Experimentally, Cu2SiS3 (Cc) has a band gap of 2.56 eV (powder). At the DFT-LDA level, monoclinic Cu2SiS3 in Cc, monoclinic shows a calculated band-gap energy of 1.15 eV.
At the v2-sregTM level, NiAu2Zn in P4/mmm, tetragonal shows a DOS within ~0.4 eV of EF of 0.402 states/eV per atom.
According to r2SCAN meta-GGA, CaPbCu4O6 in Pmm2, orthorhombic (superlattice, 1/1 stacking) has a ρ of 6.299 g/cm3, a mean nearest-neighbour (NN) spacing of 1.947 Å, a unit-cell parameter a of 4.013 Å, a cell length b of 10.57 Å, a c lattice constant of 3.714 Å and an average distance from Ca to its 6 nearest neighbors of 2.400 Å.
At the DFT (PBEsol) level, LaTa2Sn2 in I4/mmm, tetragonal shows a ΔHf of -0.27 eV per atom.